Calculated properties

rosiaite (PbSb<sub>2</sub>O<sub>6</sub>) / DFT-PBE / volume per atom 15 Å^3/atom [lab value: volume 14.49 Å³/atom (diffraction)]
CoCuAl (space group F-43m, #216) / DFT-PBEsol / bulk modulus 135 GPa
ordered Mg<sub>0.6</sub>Zn<sub>0.4</sub>O (space group R-3m, #166), neutral vacancy on the Mg sublattice (site 2 of 2), 40-site supercell / r2SCANh / calculated maximum bandgap in the neighbourhood of the Fermi energy 3.721 eV / calculated E<sub>gap</sub> (HOMO-LUMO) 0.000 eV / total magnetization of the cell 2 μ_B / maximum atom-resolved spin moment 0.241 μ_B
Hf<sub>3</sub>SnC<sub>4</sub> (space group P-43m, #215) / DFT-PBE / E<sub>f</sub> 0.0 eV atom⁻¹
InGaP<sub>2</sub>N<sub>4</sub>O<sub>2</sub> (space group P1, #1) / HSE06@PBE / calculated energy gap 4.6 eV
InGaSSe (space group P-6m2, #187), neutral Ga self-interstitial, 32-atom simulation cell, with respect to the elemental phases / DFT (LDA) (remark: doubtful: it includes the strain energy of another functional's geometry) / formation energy E<sub>f</sub> 1.0 eV
alpha′-Ag<sub>3</sub>In (space group Pm-3m, #221), neutral C interstitial, 32-site supercell / DFT-PBEsol / maximum displacement of a host atom from its unrelaxed position 0.164 Å
HfTiB4 (space group P6/mmm), neutral Ti vacancy, 24-atom cell / DFT-r2SCAN / average outward relaxation of the first-neighbor shell around the defect -0.003 Å / maximum displacement of a host atom from its unrelaxed position 0.021 Å
Ta2NbC3 (space group C2/m), (100) surface, 6.7 Å film / DFT-PBEsol / surface energy 1.8 J/m2
GeSn<sub>2</sub>SiO<sub>8</sub> (space group P3, #143) / MACE-MPA-0+D3(BJ) (machine-learned potential) / volume per atom 20 Å^3/atom
ordered Hf<sub>0.5</sub>Zr<sub>0.5</sub>C (space group R-3m, #166), (10-10) slab, 5.7-Å-thick slab / DFT-PBE / WF 3.9 eV
VOCl (space group Pmmn, #59), atomically thin sheet, number of layers: 1 / DFT-r2SCAN / E<sub>vac</sub> − E<sub>VBM</sub> 5.6 eV
InAuPdSn (space group P3m1, #156) / PET-MAD-S 1.6 (machine-learned potential) / lowest zone-centre optic mode frequency (negative when imaginary) 79.48 cm⁻¹
ZnSe, thin film exposing the (110) face, thickness ≈ 12 Å, S substituted for the outermost Se / DFT-PBEsol / mean nearest-neighbour (NN) spacing 2.355 Å / out-of-plane distance between the outermost atoms 9.954 Å / substituent–host nearest-neighbor distance in the film 2.285 Å
NaCu<sub>4</sub>S<sub>4</sub> (space group P-3m1, #164) / WC / calculated energy gap 0.0 eV
Li<sub>2</sub>TaNbO<sub>6</sub> (space group R3, #146), Zr incorporated on the Ta sublattice, 1 in every 4 substituted / DFT-PBEsol / energy of substitution 1.6 eV